Calculated properties

TaSiC2 in P63mc was studied in DFT (PBE), where its V/N equals 12.4 Å³/atom.
Measurements on unstrained Sn (I41/amd) find a volume of 27.05 Å³/atom (diffraction). Within PW91, white tin (Sn) (+1% (001) biaxial strain) is found to have a V/N of 29.3 Å³/atom.
Within DFT (PBEsol), TaW3Ag in Cm (uniaxially strained by -2% along [001]) is found to have a V/N of 16.1 Å³/atom.
Within DFT (PBE), MnSe in P63/mmc (remark: not the ground state; doubtful) is found to have a mean density of states in a window of roughly ±0.2 eV centred on EF of 0.650 states/eV per atom and a mean carrier speed at the Fermi energy of 4.153 10⁵ m/s.
Y4ZnN4O in P-43m was studied in DFT (PBEsol), where its theoretical energy band gap equals 0.33 eV.
Within optB88-vdW, CaAu2Cd in Fm-3m is found to have a formation energy from the elements of -0.64 eV per atom.
Within MACE-MPA-0 (machine-learned potential), VGa2 in P6222 is found to have a V/N of 15.0 Å³/atom.
Zn2SSe in R3m was studied in DFT (PBEsol), where its structural energy difference relative to the P3m1 form equals -3.31 meV atom⁻¹.
Within DFT (PBE), InAg7O4 in C2/m is found to have a mass density of 6.694 g/cm³, an average nearest-neighbor distance of 2.115 Å, an a of 7.222 Å, a unit-cell edge length b of 6.692 Å, a lattice parameter c of 9.715 Å and a lattice parameter β (conventional cell) of 99.33 °.
WMo3Te8 in Pmm2 (under +1.5% shear between [010] and [001]) was studied in rev-vdW-DF2, where its average nearest-neighbor distance equals 2.731 Å, its smallest first-neighbour distance of tellurium equals 2.729 Å and its longest Te–neighbour distance in the first coordination sphere equals 2.737 Å.
Within DFT (PBEsol), BaSrRu2O6 in Imm2 (ε = +3% along [010], all other strain components zero) is found to have an average nearest-neighbor distance of 2.114 Å, a smallest first-neighbour distance of oxygen of 1.982 Å and a longest O–neighbour distance in the first coordination sphere of 2.049 Å.
HfZr2N3 in P-6m2 (+1% (0001) biaxial strain) was studied in SCAN, where its theoretical energy band gap equals 0.00 eV.
Within DFT (PBE), Zr4Ni3As8 in P-4m2 is found to have a V/N of 17.3 Å³/atom.
Within DFT (PBEsol), RhCd2 in P4/mmm (+1.6% biaxial strain in the (001) plane, other dimensions held) is found to have an average nearest-neighbor distance of 2.741 Å, a smallest first-neighbour distance of cadmium of 2.741 Å and a longest Cd–neighbour distance in the first coordination sphere of 3.245 Å.
Si2As2O in Cmc21 was studied in DFT (PBE), where its formation energy from the elements equals -0.68 eV per atom.
GaAl3N4 in Pmm2 was studied in DFT (PBE), where its a equals 3.318 Å, its unit-cell edge length b equals 4.341 Å, its lattice parameter c equals 5.748 Å, its mass density equals 4.145 g/cm³ and its average nearest-neighbor distance equals 1.905 Å.